We ran SOGGA on NbO (space group Pm-3m) and found that its volume per atom is 12 Å3/atom. In the lab, it shows a volume of 12.44 Å³/atom (diffraction).

We ran DFT (LDA) on cubic BAs (space group F-43m) and found that its volume per atom is 13 Å3/atom. Experiment gives it a volume of 13.63 Å³/atom (diffraction).

We ran hybrid DFT (HSE06) on orthorhombic Al3BP3As (space group Pmm2) and found that its volume per atom is 19 Å3/atom.

When monoclinic NiCo2TiSi2 (space group P21/m) is calculated with DFT (r2SCAN), the volume per atom is 12 Å3/atom.

We ran DFT-PBEsol on orthorhombic ordered Ni2Ge0.5Si0.5 (space group Pmn21) and found that its volume per atom is 11 Å3/atom.

We ran PET-MAD-S 1.6 (machine-learned potential) on monoclinic SnAgAu4 (space group C2/m) and found that its volume per atom is 19 Å3/atom.

When orthorhombic Al2IrLa (space group Cmcm) is calculated with DFT (r2SCAN), the volume per atom is 21 Å3/atom.

When monoclinic ordered Hf0.125Zr0.875Si (space group Cm) is calculated with DFT (r2SCAN), the volume per atom is 18 Å3/atom.

When monoclinic La4MgCaSe6 (space group P2/m) is calculated with PET-OMat-S (machine-learned potential), the volume per atom is 27 Å3/atom.

We ran MACE-MPA-0 (machine-learned potential) on tetragonal TiLaNaO4 (space group P4/nmm) and found that its volume per atom is 14 Å3/atom.

When orthorhombic Ag2Au3Ba3 (space group Cmcm) is calculated with DFT-PBEsol, the volume per atom is 28 Å3/atom.

We ran DFT-PBEsol on tetragonal Ru2MnTa3 (space group P4/mmm) and found that its volume per atom is 15 Å3/atom.

We ran DFT (r2SCAN) on RaCoO6At (space group P312) and found that its volume per atom is 16 Å3/atom.

When orthorhombic RhMg2Sr (space group Cmcm) is calculated with SOGGA, the volume per atom is 24 Å3/atom.

When Sc4TaNb3O16 (space group C2) is calculated with DFT-PBEsol, the volume per atom is 12 Å3/atom.

We ran hybrid DFT (HSE06) on monoclinic In3Hg2ZnP3S3 (space group Cm) and found that its volume per atom is 25 Å3/atom.

When hexagonal Al3PdCo2Zr3 (space group P-62m) is calculated with MACE-MPA-0 (machine-learned potential), the volume per atom is 16 Å3/atom.

When monoclinic MoW4Nb (space group C2/m) is calculated with DFT-PBEsol, the volume per atom is 16 Å3/atom.

We ran DFT (r2SCAN) on hexagonal Mo2VTiN4 (space group P-6m2) and found that its volume per atom is 10 Å3/atom.

When monoclinic Pb11SnAu2Ni6 (space group Pm) is calculated with DFT (r2SCAN), the volume per atom is 22 Å3/atom.

We ran MACE-MPA-0 (machine-learned potential) on monoclinic ordered Hf3.5Zr0.5CN (space group C2) and found that its volume per atom is 16 Å3/atom.

When tetragonal In3Sr2Ba (space group P4/mmm) is calculated with PET-OMat-S (machine-learned potential) (remark: doubtful: it relaxed to a cell whose proportions differ from the given one's by over 8%), the volume per atom is 36 Å3/atom.

When hexagonal IrLaSb (space group P-62m) is calculated with DFT-PBEsol, the volume per atom is 22 Å3/atom.

When FeRh2S4 (space group Fd-3m) is calculated with DFT-PBEsol, the volume per atom is 15 Å3/atom.

We ran DFT-PBEsol on orthorhombic Al2BaS4 (space group Cccm) and found that its volume per atom is 25 Å3/atom.

We ran DFT (r2SCAN) on monoclinic ordered Sn0.25Ge0.75C (space group Cm) and found that its volume per atom is 18 Å3/atom.

When monoclinic ZnCd2NAs (space group P21/m) is calculated with PET-MAD-S 1.6 (machine-learned potential), the volume per atom is 18 Å3/atom.

When monoclinic AuScBaS3 (space group P21/m) is calculated with DFT-PBEsol, the volume per atom is 22 Å3/atom.

We ran DFT (r2SCAN) on orthorhombic PbSn2Fe2V (space group Cmmm) and found that its volume per atom is 20 Å3/atom.

We ran SOGGA11 on orthorhombic NiCoMn2Ba2P4 (space group C222) and found that its volume per atom is 19 Å3/atom.

When Cs2KRbTe4Se2 (space group Cm) is calculated with PET-OMAD-S (machine-learned potential) (remark: doubtful: it relaxed to a cell whose proportions differ from the given one's by over 8%), the volume per atom is 38 Å3/atom.

When triclinic HfTe3 (space group P-1) is calculated with rVV10, the volume per atom is 30 Å3/atom.